CsCl-type IrY, (1 1 1) surface; DFT (r2SCAN); surface energy 1.7 J/m^2
Ti2La2O7 pyrochlore, ion: O, by: vacancy, directions: 3; a search for hops corrected in HSE06 (with a learned potential, which alone relaxed some or all structures); HSE06 hybrid-functional 3D percolation barrier for oxygen vacancy hopping 0.24 eV
GaIn4As5 (space group I-4m2); hybrid DFT (HSE06); computed minimum direct energy gap 0.50 eV; computed Eg (with SOC) 0.38 eV [measured: Ga0.2In0.8As (alloy, F-43m): band gap = 0.51 eV (film, 300 K, direct, epitaxial single crystal on (100) GaAs, n = 1e17 to 1e18 cm-3, electroreflectance); In0.8Ga0.2As (alloy, zinc blende, F-43m): band gap = 0.51 eV (film, 300 K, photoluminescence)]
Li8OS3 (space group I4/mmm); hybrid DFT (HSE06); computed minimum direct energy gap 4.25 eV
W3Al2Li2TeO16 (space group P1); DFT (r2SCAN); shear elastic modulus 82 GPa; elastic modulus 208 GPa
Sn3Zr5N (space group P6_3/mcm), He in an interstitial position; DFT (r2SCAN); change in total cell magnetisation on addition of one helium atom 0.00 μ_B
Pa3CsO2N4 (space group P-3m1); r2SCAN+rVV10; shear elastic modulus 56 GPa; elastic modulus 147 GPa
Ti3Mg5Li2O5N3F2 (space group P4/mmm); r2SCAN+rVV10; volume per atom 9 Å3/atom
Hf6N (space group Pmma); DFT (r2SCAN); shear elastic modulus 78 GPa; elastic modulus 195 GPa
Al17ReZr36C18 (space group Amm2); DFT (r2SCAN); volume per atom 17 Å3/atom
TaKTeO6 (space group Imma), (0 1 1) surface; DFT (r2SCAN); VBM depth below vacuum 4.8 eV
VNiLiO4 (space group P2/c); r2SCAN+U; E_form -2.1 eV atom⁻¹
Pt2PdNi2 (space group R-3m); DFT (r2SCAN); largest local moment 1.11 μ_B; saturation magnetisation μ_0M_s 0.00 T; absolute value of the spin polarization at EF 0.00 %; energy change from FM to the most stable non-FM ordering -20 meV per magnetic atom
GaTaN2 (space group R3m), (11-20) surface; DFT (r2SCAN); VBM depth below vacuum 4.2 eV
IrGa8In9Cu18O36 (space group P-3m1); r2SCANh; volume per atom 12 Å3/atom
Mo2ScN4 (space group Pnnm), (5 0 1) surface; DFT (r2SCAN); surface energy 1.6 J/m^2
W6OsHfBa16O40 (space group P1); DFT (r2SCAN); volume per atom 16 Å3/atom
CuAlO5As (space group P2_1/m); r2SCAN+U+rVV10; E_exf 30.1 meV/Å^2; E_exf (no vdW term) 14.5 meV/Å^2
In31GdO48 (space group R-3); DFT (r2SCAN) (remark: the magnetic order is undecided); net spin moment 0.1 μB per atom
Nb2LiKO4 (space group R-3m); DFT (r2SCAN); net spin moment 0.0 μB per atom
Cd3Cu2Ge2S8 (space group P-4), (1 0 0) surface; DFT (r2SCAN); surface energy 0.5 J/m^2
V6Ni20ZnGa (space group P21/m); hybrid DFT (HSE06); computed band gap 0.0 eV
Er2SrTe4 (space group R-3m); hybrid DFT (HSE06) (remark: 4f levels left out); computed minimum direct energy gap 2.44 eV; computed Eg (with SOC) 1.47 eV
Ni2SrP4 (space group I4/mmm), (3 1 2) surface, spin polarization neglected; DFT (r2SCAN); surface energy 0.8 J/m^2
2H-TaS2 (space group P6_3/mmc), (0001) surface; r2SCAN+D4; surface energy 0.1 J/m^2
Li8MgNi (space group R-3m); DFT (r2SCAN); incompressibility 20 GPa
Ag4Si5O12 (space group I-4); hybrid DFT (HSE06); computed band gap 4.3 eV
Sn3Pb3Se5S (space group Cm); hybrid DFT (HSE06); computed band gap 1.1 eV
Co8Mn4NbTa3Sb8 (space group C2); DFT (r2SCAN); largest local moment 3.98 μ_B; energy change from FM to the most stable non-FM ordering 28 meV per magnetic atom
Cu10Ag12Li12Se3I32 (space group P3), (0001) surface; r2SCAN+rVV10 (remark: perhaps lowered by a distortion); surface energy 0.3 J/m^2
BiK3Se4 (space group Pnma); DFT (r2SCAN); incompressibility 15 GPa
Mo3ZrN6 (space group P6_3/mcm), neutral N vacancy; DFT (r2SCAN); M_tot(with vacancy) − M_tot(pristine) 0.00 μ_B